PtNiGeSi in Pm | BLYP | enthalpy of formation -0.31 eV atom⁻¹
Ge$_{2}$TeSe in P4/mmm, under uniaxial strain of -1% in the [110] direction | HSEsol | theoretical energy band gap 0.00 eV
MnIr$_{2}$Sn in Fm$\bar{3}$m | PBEsol+SOC | DOS near E$_{F}$ (about ±0.2 eV) 0.553 states/eV per atom | maximum local spin moment 3.683 μ_B | maximum absolute m$_{orb}$ over all atomic sites 0.053 μ_B
Zr$_{3}$Ni$_{4}$Zn$_{2}$ in C2/m | DFT-PBEsol | enthalpy of formation -0.37 eV atom⁻¹
ScGe2BiTe5 in P3m1, -2% biaxial strain in the (0001) plane | vdW-DF-C09 | theoretical minimum direct band gap 0.729 eV
C2H6Zn in P21/c, at 1 GPa | r2SCAN+D3(BJ) | cell parameter a 6.654 Å | lattice parameter b 6.877 Å | unit cell dimension c 7.621 Å | calculated density 2.071 g/cm^3 | mean NN distance 1.184 Å | shortest Zn–neighbor distance in the first coordination shell 1.925 Å
NbW2S3Te3 in Cm, +2.4% biaxial strain in the (100) plane, other dimensions held | rVV10 | theoretical energy band gap 0.00 eV
Ag2HgZrS2Te2 in C2 | DFT-r2SCAN (remark: doubtful) | conduction-band effective mass 0.43 m_0
Cs$_{2}$N$_{3}$Br in P4/mbm | PBEsol+D3(BJ) | mean atomic volume 25.4 Å3/atom
Cu$_{2}$Cr$_{3}$NbS$_{8}$ in R$\bar{3}$m | DFT-PBEsol | enthalpy of formation -0.74 eV atom⁻¹
TiMnFe$_{4}$ in F$\bar{4}$3m, +1.12% shear, axes [001] and [110] | MS0 (remark: doubtful) | magnetic moment 1.70 Bohr magnetons per atom
Ga3B3As4Bi2 in P3m1, +3% uniaxial strain along [11-20] | DFT-r2SCAN | cell parameter a 3.875 Å | unit cell dimension c 19.00 Å | calculated density 6.328 g/cm^3 | mean NN distance 2.270 Å | shortest Ga–neighbor distance in the first coordination shell 2.406 Å | mean strain normal to the load axis -0.594 %
MgFe3O4 in Pm-3m, spins parallel | PBEsol+SOC | magnetic moment 1.50 Bohr magnetons per atom
CoGeF$_{4}$ in C2/c | PET-OMat-S (machine-learned potential) | lowest zone-center optical phonon frequency (negative if imaginary) -118.4 1/cm
Li$_{2}$PtH$_{6}$ in Fm$\bar{3}$m, under uniaxial strain of +2% in the [110] direction | vdW-DF-C09 | strain energy 0.594 meV/atom | uniaxial stress (tension positive) 1.208 GPa
Ta$_{4}$Fe$_{2}$NiPdSn$_{4}$ in I$\bar{4}$ | DFT-PBEsol | theoretical energy band gap 0.51 eV
N in P$\bar{1}$ | r2SCANh | theoretical minimum direct band gap 8.703 eV; vs expt.: N2 (Pa-3): optical gap 8.5 eV (film, 6 K, VUV absorption)
orthorhombic BaSi$_{2}$ in Pnma, (100)-plane biaxial strain: +2.4% | DFT-HSE06 | theoretical energy band gap 1.33 eV; vs expt.: unstrained BaSi2 (orthorhombic, BaSi2 type, Pnma): band gap 1.3 eV (300 K, indirect; one of two listed values)
Hf3Ta2CrN6 in P3m1 | sX-LDA | magnetic moment 0.22 Bohr magnetons per atom
theta-Al$_{2}$Cu in I4/mcm, (100)-plane biaxial strain: -1.2% | DFT-r2SCAN | mean atomic volume 14.2 Å3/atom; vs expt.: unstrained Al2Cu (I4/mcm): volume 14.96 Å³/atom (diffraction)
LiIBr2 in P63/mmc, #194 | PET-MAD-S 1.6+D3(BJ) (machine-learned potential) (remark: without LO-TO splitting) | highest Γ-point phonon frequency 257 1/cm
Hf$_{4}$MnRh$_{3}$ in P4/mmm, under uniaxial strain of +2.4% in the [110] direction | rev-vdW-DF2 | DOS near E$_{F}$ (about ±0.2 eV) 0.608 states/eV per atom
CdSn$_{4}$Se$_{5}$ in I4/m, ε$_{biax}$ = +1.5% in the (001) plane, all other strains zero | DFT-r2SCAN (remark: doubtful: the cells may differ in a second way, such as a distortion that only some of them made, so their differences needn't come from the stated change) | strain energy 6.379 meV/atom | average in-plane stress (σ$_{xx}$ + σ$_{yy}$)/2 (tensile > 0) 1.804 GPa
C4H5N3O5 in P-1, at 3 GPa | HSE06+D3(BJ) (remark: doubtful) | conduction-band effective mass 3.79 m_0